{"formula": "Lu2ZnSb", "sg": "Amm2", "xc": "PET-OMAD-S (machine-learned potential)", "remark": "without LO-TO splitting", "maximum zone-center phonon frequency (no LO-TO splitting) [cm^-1]": 171}
{"formula": "NaPbTlBr6", "sg": "P312", "xc": "SevenNet-l3i5+D3(BJ) (machine-learned potential)", "remark": "without LO-TO splitting", "maximum zone-center phonon frequency (no LO-TO splitting) [cm^-1]": 140}
{"formula": "ZrHf4", "sg": "I4/m, no. 87", "xc": "PBEsol", "remark": "without LO-TO splitting", "maximum zone-center phonon frequency (no LO-TO splitting) [cm^-1]": 145}
{"formula": "BaPtZn2", "sg": "R-3m", "xc": "r2SCAN", "remark": "without LO-TO splitting", "maximum zone-center phonon frequency (no LO-TO splitting) [cm^-1]": 185}
{"formula": "CoHf2N", "sg": "Cmcm, no. 63", "xc": "PBEsol", "remark": "without LO-TO splitting", "maximum zone-center phonon frequency (no LO-TO splitting) [cm^-1]": 507}
{"formula": "chalcopyrite InAuTe2", "xc": "PET-OMAD-S (machine-learned potential)", "remark": "without LO-TO splitting", "maximum zone-center phonon frequency (no LO-TO splitting) [cm^-1]": 160}
{"formula": "AlZn2Au3", "sg": "Cmmm, no. 65", "case": "at a pressure of 10 GPa", "xc": "HSE06", "remark": "without LO-TO splitting", "maximum zone-center phonon frequency (no LO-TO splitting) [cm^-1]": 282}
{"formula": "Y6InBiO2", "sg": "Fm-3m", "case": "+1% uniaxial strain along [110], other dimensions held", "xc": "PET-OMAD-S (machine-learned potential)", "remark": "without LO-TO splitting", "maximum zone-center phonon frequency (no LO-TO splitting) [cm^-1]": 413}
{"formula": "wurtzite ZnTe", "sg": "P63mc", "case": "+1% biaxial strain in the (11-20) plane", "xc": "PBEsol", "remark": "without LO-TO splitting", "maximum zone-center phonon frequency (no LO-TO splitting) [cm^-1]": 180, "experimental value": "unstrained ZnTe (F-43m): highest zone-centre phonon 176.8 cm⁻¹ (inelastic neutron scattering at room temperature)"}
{"formula": "YIn3Sb2Se6", "sg": "Cm, no. 8", "xc": "MACE-MPA-0 (machine-learned potential)", "remark": "without LO-TO splitting", "maximum zone-center phonon frequency (no LO-TO splitting) [cm^-1]": 177}
{"formula": "PtAu2Cu9", "sg": "P-3m1", "xc": "EAM (force field)", "remark": "without LO-TO splitting", "maximum zone-center phonon frequency (no LO-TO splitting) [cm^-1]": 243}
{"formula": "Cu2V3", "sg": "I4/mmm, no. 139", "case": "at a pressure of 4 GPa", "xc": "HSE06", "remark": "without LO-TO splitting", "maximum zone-center phonon frequency (no LO-TO splitting) [cm^-1]": 330}
{"formula": "Ga3InP2Sb2", "sg": "P3m1, no. 156", "case": "-1.5% biaxial strain parallel to (0001)", "xc": "PET-OMat-S (machine-learned potential)", "remark": "without LO-TO splitting", "maximum zone-center phonon frequency (no LO-TO splitting) [cm^-1]": 335}
{"formula": "MgIn2Te4", "sg": "I4/m", "xc": "PET-OMAD-S (machine-learned potential)", "remark": "without LO-TO splitting", "maximum zone-center phonon frequency (no LO-TO splitting) [cm^-1]": 222}
{"formula": "GaPdFeMn", "sg": "F-43m, no. 216", "xc": "r2SCAN", "remark": "doubtful; without LO-TO splitting", "maximum zone-center phonon frequency (no LO-TO splitting) [cm^-1]": 227}
{"formula": "NaHBrI", "sg": "Pm", "xc": "r2SCAN", "remark": "without LO-TO splitting", "maximum zone-center phonon frequency (no LO-TO splitting) [cm^-1]": 1814}
{"formula": "CrSrF6", "sg": "R-3m, no. 166", "xc": "MACE-MPA-0 (machine-learned potential)", "remark": "without LO-TO splitting", "maximum zone-center phonon frequency (no LO-TO splitting) [cm^-1]": 565}
{"formula": "W2Hf3", "sg": "R-3m, no. 166", "xc": "r2SCAN", "remark": "without LO-TO splitting", "maximum zone-center phonon frequency (no LO-TO splitting) [cm^-1]": 192}
{"formula": "Sc2Pd3In2", "sg": "R-3m", "xc": "PBEsol", "remark": "without LO-TO splitting", "maximum zone-center phonon frequency (no LO-TO splitting) [cm^-1]": 228}
{"formula": "Al2ScN3", "sg": "Imm2, no. 44", "xc": "PBEsol", "remark": "without LO-TO splitting", "maximum zone-center phonon frequency (no LO-TO splitting) [cm^-1]": 677}
{"formula": "Sn2GeSi", "sg": "Fmm2", "xc": "PET-MAD-S 1.6 (machine-learned potential)", "remark": "without LO-TO splitting", "maximum zone-center phonon frequency (no LO-TO splitting) [cm^-1]": 352}
{"formula": "MgZnSi2Sb3P", "sg": "P1", "case": "+0.8% uniaxial strain along [001]", "xc": "HSE06", "remark": "without LO-TO splitting", "maximum zone-center phonon frequency (no LO-TO splitting) [cm^-1]": 437}
{"formula": "rock-salt SnSe", "sg": "Fm-3m, no. 225", "case": "-3% uniaxial deformation along [111]", "xc": "LDA", "remark": "without LO-TO splitting", "maximum zone-center phonon frequency (no LO-TO splitting) [cm^-1]": 65}
{"formula": "Rb2LuScS4", "sg": "P2/m", "xc": "r2SCAN+D3(BJ)-ATM", "remark": "without LO-TO splitting", "maximum zone-center phonon frequency (no LO-TO splitting) [cm^-1]": 298}